Simulation summary

Calculations on ordered Mg0.6Zn0.4O(001) surface (space group No. 71) (15.1 Å thick layer) with DFT-HSE06 yield a computed band gap of 2.74 eV.

In the lab, Sn (I41/amd) shows a mean surface energy of 0.685 J/m² (at the melting point). With BLYP, we obtain for face-centered cubic Sn(110) surface (8.5 Å thick layer) (remark: doubtful: it includes the strain energy of another functional's geometry) a surface energy of 0.09 J/m².

With DFT-PBEsol, we obtain for ordered Ge0.25Si0.75(100) surface (space group No. 31) (H-passivated thin film, t = 5.8 Å) an electron affinity of 3.36 eV.

Calculations on ordered Sn0.125Si0.875 (space group No. 25) with DFT-PBE yield a lattice constant a of 3.960 Å, a lattice constant b of 7.934 Å and a lattice constant c of 5.620 Å.

With DFT-PBEsol, we obtain for neutral Ga on the As site (Ga(As)) (site 3 of 6) in As3 Ga2 In1 (space group No. 156) (relative to the pure elements, supercell of 36 atoms) (remark: doubtful: it includes the strain energy of another functional's geometry) a formation energy of 1.95 eV.

Calculations on ZrTiP2Cl2 (space group Pm) with rVV10 (remark: without LO-TO splitting) yield a highest zone-center phonon of 366 cm⁻¹.

Calculations on an isolated sheet of ordered MoSeTe0.25S0.75 with DFT-PBEsol (remark: doubtful) yield an electron affinity of 5.23 eV.

With DFT-PBE, we obtain for Cu5 Mn1(001) surface (space group No. 10) (6.3 Å thick layer) a work function of 4.57 eV.

In the lab, B1 N1 (P-6m2) shows an optical gap of 5.83 eV (film, 1 layer, UV-vis absorption). With DFT-HSE06, we obtain for an isolated sheet of B1 N1 (space group No. 187) (2L) a computed band gap of 5.76 eV.

Calculations on Sr2ZnTeO6 (space group Fm-3m) with DFT-PBEsol (remark: doubtful) yield a mean electronic relative permittivity of 4.391 and a long-wavelength refractive index (mean over directions) of 2.096.

With DFT-PBEsol, we obtain for a neutral Ga-on-Se antisite in a sheet of GaSe (36-atom cell) a net spin moment of the cell of 1 μB and a largest spin moment on one atom of 0.121 μB.

In experiments on SnF2 (monoclinic, C2/c), the density is 4.85 g/cm³. Calculations on gamma-SnF2 (space group P41212) with DFT-PBEsol yield a lattice constant a of 5.049 Å, a lattice constant c of 8.182 Å, a density of 4.990 g/cm³, a mean distance to the nearest neighbour of 2.127 Å and a shortest distance between two atoms of 2.127 Å.

Calculations on a neutral Co vacancy (site 2 of 2) in Co3NiSi8 (space group Pmmm) (24-atom cell, from the pure elements) with DFT-r2SCAN yield a formation energy of 2.55 eV.

With MACE-MPA-0 (machine-learned potential), we obtain for Co1 Ge1 Ni1 Si1 (space group No. 11) (remark: without LO-TO splitting) a highest zone-center phonon of 356 cm⁻¹.

With DFT-PBE, we obtain for As1 Cd1 P1 Sn1(11-20) surface (space group No. 160) (8.5 Å thick layer) (remark: doubtful: it includes the strain energy of another functional's geometry) a surface energy of 0.33 J/m².

Calculations on Zr substituting for Nb in A15 Nb3Al (space group Pm-3n) (16.7% Zr) with DFT-r2SCAN yield a lattice constant a of 5.236 Å, a mean distance from the doped site to its 14 nearest neighbours of 3.062 Å and a change in volume per atom of 3.304 %.

Calculations on neutral Pb on the Ti site (Pb(Ti)) in tetragonal PbTiO3 (space group No. 99) (40-atom simulation cell, +2% equibiaxial strain parallel to (001)) with DFT-PBEsol yield a mean outward shift of the defect site's first shell of neighbours of 0.134 Å and a largest shift of a host atom of 0.213 Å.

With DFT-PBEsol, we obtain for Al2 Nb1 Ru4 Ti1 (space group No. 166) a volume of 14.0 Å³ per atom.

Calculations on ordered Na0.5Li0.5GaTe2 (space group No. 82) with DFT-r2SCAN (remark: doubtful: the cell and its end members may not have kept one structure) yield an energy of mixing from LiGaTe2 and NaGaTe2 in the I-42d structure of 16.21 meV/atom.

With DFT (LDA), we obtain for a neutral N vacancy (next to 3 Ti and 3 Zr) in HfZrTiN3 (space group P3m1) (24-atom cell) a density of states within about 0.4 eV of the Fermi level of 0.374 states/eV per atom.

With DFT-PBE, we obtain for neutral Sn on the S site (Sn(S)) (next to 3 Sn) in Hf1 S2 Se2 Sn1 (space group No. 156) (24-site supercell) (remark: doubtful) a net spin moment of the cell of 0.438 μB and a largest spin moment on one atom of 0.117 μB.

With DFT-PBEsol, we obtain for the (11-20) surface of WSiC2 (space group R3m) (4.7 Å film) (remark: doubtful: it includes the strain energy of another functional's geometry) a surface energy of 2.25 J/m².

With DFT-PBE, we obtain for the (100) surface of Ni2GaSb (space group Pmn21) (5.5 Å film) (remark: doubtful: it includes the strain energy of another functional's geometry) a surface energy of 1.09 J/m².

Calculations on O8 Ti1 V2 W1 (space group No. 6) with DFT-PBE (remark: doubtful: it includes the strain energy of another functional's geometry) yield a formation energy of -2.44 eV per atom.